[evGW0@r2SCAN] Cu2CdGeS2Te2 [Fmm2]: calculated bandgap energy = 0.51 eV
[DFT (r2SCAN)] TaMnIrAl [F-43m], +1.5% uniaxial deformation along [111], cell otherwise fixed: calculated bandgap energy = 0.28 eV
[DFT-PBEsol] Au3Zn2 [I4/mmm]: calculated bandgap energy = 0.00 eV
[hybrid DFT (HSE06)] Cd2AlBiO6 [R3]: calculated bandgap energy = 2.32 eV
[LC-ωPBE] HgCd5Se2Te4 [P3m1]: calculated bandgap energy = 5.08 eV
[DFT (r2SCAN)] Co2NiSi3P6 [C2], at 4 GPa: calculated bandgap energy = 0.00 eV
[HSEsol] VWRhPt [Pmmm], +1.5% shear deformation between [100] and [001]: calculated bandgap energy = 0.00 eV
[DFT (LDA)] rock-salt caesium bromide: calculated bandgap energy = 4.23 eV; vs experimental value: CsBr (Pm-3m): band gap = 7.3 eV
[PBE0] Ag2Cu2TiS4 [I-42m]: calculated bandgap energy = 3.26 eV
[hybrid DFT (HSE06)] chalcopyrite copper gallium ditelluride, uniaxial strain ε = +1.5% along [110]: calculated bandgap energy = 1.28 eV; vs experimental value: unstrained CuGaTe2 (chalcopyrite, I-42d): band gap = 1.23 eV
[HLE17] 1T-Sc2CCl2: calculated bandgap energy = 1.20 eV
[HSE06+D3(BJ)] ErSBr [Pmmn]: calculated bandgap energy = 3.61 eV
[DFT (LDA)] ordered Ga0.5Al0.5BP2 [Pm], ε_biax = -0.8% in the (100) plane: calculated bandgap energy = 0.25 eV
[hybrid DFT (HSE06)] Ba2MgInAu4Zn4 [C2/m]: calculated bandgap energy = 0.00 eV
[GW (G0W0 from PBEsol)] ordered HfS1.5Se0.5 [C2/m]: calculated bandgap energy = 1.42 eV
[hybrid DFT (HSE06)] NiO [R-3m], -2.25% uniaxial strain along [11-20], other dimensions held (remark: doubtful: the k-points may have missed a band edge, or a crossing of bands): calculated bandgap energy = 4.61 eV; vs experimental value: unstrained NiO (R-3m): band gap = 4.0 eV (powder, O K-edge x-ray emission and absorption)
[hybrid DFT (HSE06)] BaCaPI [R3m]: calculated bandgap energy = 2.24 eV
[hybrid DFT (HSE06)] TaIrCoAl [R3m], -2% biaxial strain in the (110) plane: calculated bandgap energy = 1.02 eV
[HSE12] InAl2As3 [Imm2], -3.6% biaxial strain in the (001) plane: calculated bandgap energy = 1.96 eV
[hybrid DFT (HSE06)] ordered Cu2ZnSiSe2.5S1.5 [P1], +4.5% shear deformation between [001] and [100]: calculated bandgap energy = 2.07 eV
[hybrid DFT (HSE06)] SnO2 (tin(IV) oxide) [Fddd]: calculated bandgap energy = 3.34 eV; vs experimental value: SnO2 (phase not stated): band gap = 3.6 eV (macroscopic bulk)
[DD-RSH-CAM] ScBi2SbS6 [P1], uniaxial strain ε = +2.4% along [001]: calculated bandgap energy = 2.47 eV
[TASK] Pb2HgSTe2 [Imm2]: calculated bandgap energy = 0.00 eV
[hybrid DFT (HSE06)] NaYAs2O7 [C2], uniaxial strain ε = -1% along [100]: calculated bandgap energy = 5.83 eV